Simulation summary

## Na2MgSn intermetallic in Cmcm, No. 63
DFT-PBE results
net spin moment: 0.00 μB per atom

## Ca3Ni4Ga4 in I-43m
r2SCAN+rVV10 results
average volume per atom: 17.7 Å^3/atom

## FeGeP2 in I-42d
DFT-r2SCAN results
net spin moment: 0.00 μB per atom

## sodium iron sulfide (Na3Fe2S4) in P-1, No. 2
DFT-r2SCAN results
ρ_calc: 2.57 g/cm³
cohesive energy of the solid: 3.72 eV atom⁻¹
experiment: Na3Fe2S4 (Pnma): density = 2.71 g/cm³ (X-ray density, X-ray diffraction)

## MnClF in P21/c
r2SCAN+U results
maximum altermagnetic spin splitting: 0.20 eV
average altermagnetic spin splitting: 0.049 eV
stabilization energy of the best altermagnetic state over the best non-altermagnetic state: 3.6 meV per magnetic atom

## magnesium rhodium boride (Mg2RhB2) in Immm, No. 71
DFT-r2SCAN results
ρ_calc: 4.81 g/cm³
signed distance to the hull of all other phases (positive above): 108 meV per atom
cohesive energy of the solid: 4.50 eV atom⁻¹
density of states at the Fermi energy: 0.36 per eV per atom

## Ce3HgN in Pm-3m
DFT-PBE results
maximum local magnetic moment: 0.64 μB
volume magnetization μ0M: 0.24 T
unsigned degree of spin polarisation at EF: 39 %
energy of the lowest non-ferromagnetic order relative to the ferromagnetic state: 17 meV per magnetic atom

## NNbS in Pmmn, No. 59
r2SCAN+D3 results
net spin moment: 0.00 μB per atom

## cerium iridium gallium silicide (CeIr2GaSi) in P4/nmm, No. 129
DFT-PBE results
theoretical band gap: 0.00 eV

## barium gold antimonide (BaAuSb) in P6_3/mmc, No. 194
DFT-HSE06 results
net spin moment: 0.00 μB per atom

## lithium barium silver sulfide (LiBaAgS2) in I-4m2, No. 119
DFT-HSE06 results
theoretical band gap: 2.27 eV

## B2O6SnZr in R-3, No. 148
DFT-HSE06 results
theoretical minimum direct band gap: 4.64 eV

## iron cobalt germanide (Fe2CoGe) in P4/nmm, No. 129
DFT-r2SCAN results
ρ_calc: 8.70 g/cm³
signed distance to the hull of all other phases (positive above): 26 meV per atom
cohesive energy of the solid: 4.60 eV atom⁻¹
density of states at the Fermi energy: 0.57 per eV per atom

## sodium cobalt oxide (NaCo3O6) in Cm, No. 8
r2SCAN+rVV10 results
theoretical band gap: 0.51 eV

## spinel CdS4Y2 in Fd-3m, No. 227
DFT-r2SCAN results
ρ_calc: 3.90 g/cm³
signed distance to the hull of all other phases (positive above): -2 meV per atom
cohesive energy of the solid: 4.97 eV atom⁻¹
experiment: density = 3.94 g/cm³ (spinel, calculated from X-ray cell)

## Cl4MgN2Ti2 in C2/m, No. 12
G₀W₀@r2SCAN, before the exciton results
theoretical G0W0 band gap without excitonic effects: 3.86 eV

## Ca2F4Sb in P-3m1, No. 164, compare: mixture
LDA against the same mixture results
E(compound) − E(competing-phase mixture) in DFT-LDA: 57 meV per atom

## lithium lanthanum cadmium arsenide (LiLaCdAs2) in P3m1, No. 156
DFT-r2SCAN results
ρ_calc: 5.61 g/cm³
signed distance to the hull of all other phases (positive above): 1 meV per atom
cohesive energy of the solid: 3.55 eV atom⁻¹

## manganese nickel zinc carbide (Mn6NiZnC2) in Fm-3m, No. 225
DFT-r2SCAN results
maximum local magnetic moment: 2.94 μB
volume magnetization μ0M: 1.91 T
unsigned degree of spin polarisation at EF: 28 %
energy of the lowest non-ferromagnetic order relative to the ferromagnetic state: 18 meV per magnetic atom

## CoFeO(PO4) in C2/c
DFT-r2SCAN results
ρ_calc: 4.28 g/cm³
signed distance to the hull of all other phases (positive above): 9 meV per atom
cohesive energy of the solid: 5.29 eV atom⁻¹

## AgCrP2Se6 in P-31c, No. 163
r2SCAN+rVV10 results
average volume per atom: 23.4 Å^3/atom

## Ta4W3 intermetallic in I4/mmm, No. 139
PBEsol, at 300 K with vibrations results
atomic volume at room temperature with phonon contributions (PBEsol): 16.77 Å^3/atom

## CsLuI4 in I41/a
HSEsol results
average volume per atom: 50.7 Å^3/atom

## BK3O3 in P6_3/m, No. 176
DFT-PBE results
ρ_calc: 1.72 g/cm³
signed distance to the hull of all other phases (positive above): -79 meV per atom
cohesive energy of the solid: 4.52 eV atom⁻¹

## TiNiSi-type MnNiSi
DFT-PBE results
average volume per atom: 12.0 Å^3/atom

## barium copper cadmium sulfide (Ba2Cu2Cd2S5) in C2/m, No. 12
DFT-HSE06 results
average volume per atom: 23.4 Å^3/atom

## scandium rhodium silicide (Sc2RhSi2) in Immm, No. 71
DFT-r2SCAN results
theoretical band gap: 0.00 eV

## H2MgO4 in P-1, No. 2
DFT-HSE06 results
theoretical band gap: 4.69 eV

## BiCuP2Se6 in P-31c
DFT-HSE06 results
theoretical band gap: 1.72 eV
experiment: band gap = 1.2 eV (powder, 295 K, diffuse reflectance)

## uranium platinum gallium silicide (UPt2GaSi) in P4/nmm, No. 129
DFT-r2SCAN results
signed distance to the hull of all other phases (positive above): -10 meV per atom
density of states at the Fermi energy: 0.85 per eV per atom

## orthorhombic perovskite cesium europium tribromide in Pnma, No. 62
DFT-PBE results
net spin moment: 1.40 μB per atom

## BRuSi2Ti4 in Ima2, No. 46
the learned potential PET-MAD, at its own relaxed structure and not DFT's results
MLIP-optimized volume: 13.84 Å^3/atom
ML-potential formation energy at its own relaxed geometry: -0.829 eV atom⁻¹
energy above the hull after geometry optimization with a machine-learning force field alone: 70 meV per atom